Task: estimate the PBE result for monoclinic In₂GaN₃ [Cm, No. 8] (uniaxial strain ∥ [001]: +2.4%).
Answer: longest distance from Ga to its first shell of neighbours 2.049 Å and mean transverse strain -0.708 %

Q: What does PBE give for orthorhombic VNbO₄ [Cmmm, No. 65]?
A: The formation energy is -2.51 eV/atom.

Task: estimate the LDA result for CsCl-type AgCd.
Answer: density of states within about 0.2 eV of the Fermi level 0.243 states/eV per atom and mean Fermi velocity 14.77 10⁵ m/s

Q: What does MACE-MPA-0 (machine-learned potential) give for tetragonal ZnHg₃SeTe₃ [P4/mmm, No. 123]?
A: The volume is 27.2 Å³/atom.

Task: estimate the r²SCAN result for cubic AlP (shear strain of +0.75% between the [110] and [001] directions) (remark: doubtful).
Answer: electron effective mass 0.32 m_e

In experiments on LuIn3 (Pm-3m), the volume is 23.59 Å³/atom (diffraction).
Task: estimate the rev-vdW-DF2 result for LuIn3 [Pm-3m].
Answer: volume 23.9 Å³/atom

Task: estimate the rev-vdW-DF2 result for GeBiSbTe4 [R3m] (-0.8% uniaxial strain along [1-100]).
Answer: mean transverse strain 0.250 %

Measurements on InTe (I4/mcm) find a bulk modulus of 28.7 GPa (high-pressure diffraction).
Task: estimate the PBE+D3(BJ) result for hexagonal InTe [P6₃/mmc, No. 194].
Answer: bulk modulus 24 GPa

Task: estimate the LDA result for an atomically thin sheet of Zr₂SnPtSe₈ (uniaxial ε = -1.6% along the shortest lattice translation).
Answer: lattice constant a 7.400 Å, lattice constant b 12.54 Å, mean distance to the nearest neighbour 2.560 Å, height between the outermost atoms 3.242 Å, shortest distance from Pt to its first shell of neighbours 2.503 Å and longest distance from Pt to its first shell of neighbours 2.543 Å

Task: estimate the revPBE result for tetragonal TlNiSb₂ [P4̄m2, No. 115].
Answer: volume 31.2 Å³/atom

Q: What does PBEsol give for InGaNAs [P3m1] (+3.6% uniaxial strain along [1-100])?
A: The lattice constant a is 3.692 Å, the lattice constant c is 6.550 Å, the density is 6.024 g/cm³, the mean distance to the nearest neighbour is 2.224 Å, the shortest distance from As to its first shell of neighbours is 2.506 Å and the longest distance from As to its first shell of neighbours is 2.553 Å.

Task: estimate the PET-MAD-S 1.6 (machine-learned potential) result for orthorhombic PtPdSi₂ [Pmc2₁, No. 26] (uniaxial strain ∥ [001]: +1%).
Answer: energy relative to the unstrained cell 0.642 meV/atom and uniaxial stress, positive in tension 1.371 GPa

Q: What does r²SCAN give for Rb2Mn3ZrF12 [R-3m]?
A: The magnetic moment is 0.28 μB/atom.

Task: estimate the r²SCAN result for orthorhombic AlGaB₂N₄ [Amm2, No. 38] (uniaxial strain ∥ [001]: -2%).
Answer: electron effective mass 0.61 m_e

Task: estimate the TPSS result for rhombohedral In₂GaAlP₄ [R3m, No. 160] (uniaxial strain ∥ [112̄0]: +2.4%).
Answer: electron effective mass 0.11 m_e

Experiment gives CaCl2 (P42/mnm) a melting point of 1045 K (quoted from Patnaik).
Task: estimate the r²SCAN result for CaCl2 [P42/mnm].
Answer: hole mass (harmonic mean over directions) 2.137 m_e and melting point 989.2 K

Task: estimate the LAK result for Pt2GeSi [Pmc21] (-1.5% uniaxial strain along [010]).
Answer: calculated band gap 0.00 eV

Task: estimate the PET-MAD-S 1.6 (machine-learned potential) result for RbBr2I [P4/mmm].
Answer: volume 57.1 Å³/atom

In the lab, KPb2Br5 (monoclinic, P21/c) shows a density of 5.619 g/cm³.
Task: estimate the r²SCAN result for tetragonal KPb₂Br₅ [I4/mcm, No. 140].
Answer: density 5.502 g/cm³, mean distance to the nearest neighbour 3.028 Å, lattice constant a 8.435 Å, lattice constant c 14.47 Å and mean distance from the Pb site to its 8 nearest neighbours 3.199 Å

Experimentally, GaN (zincblende, F-43m) at ambient pressure has a band gap of 3.3 eV (low temperature).
Q: What does HSE06@PBE give for zinc-blende GaN [F4̄3m, No. 216] (at 6 GPa)?
A: The calculated band gap is 3.26 eV.

Task: estimate the PBEsol result for orthorhombic TaNbRu₅Co [Immm, No. 71] ([100] axis strained by +3%, remaining dimensions unchanged).
Answer: density of states within about 0.2 eV of the Fermi level 1.226 states/eV per atom

Experimentally, Pd2B (anti-CaCl2 type, Pnnm) has a density of 9.93 g/cm³ (calculated from lattice constants, X-ray).
Q: What does PBEsol give for tetragonal Pd₂B [I4/mcm, No. 140]?
A: The density is 10.76 g/cm³, the mean distance to the nearest neighbour is 2.314 Å, the lattice constant a is 5.358 Å, the lattice constant c is 4.811 Å and the mean distance from the Pd site to its 15 nearest neighbours is 2.708 Å.

Q: What does SevenNet-l3i5 (machine-learned potential) give for SiSn [P63mc]?
A: The shear modulus (Hill average) is 26.45 GPa, the Young's modulus (Hill average) is 67.47 GPa, the energy relative to the Pmma structure is 41.12 meV/atom, the Poisson's ratio (Hill average) is 0.275, the Vickers hardness (empirical estimate) is 3.995 GPa and the longitudinal speed of sound in a polycrystal is 4.445 km/s.

Q: What does PBEsol give for monoclinic Ge₃Si₃N₈ [Pm, No. 6] (ε_biax = -1.5% in the (100) plane)?
A: The calculated smallest direct gap is 3.410 eV.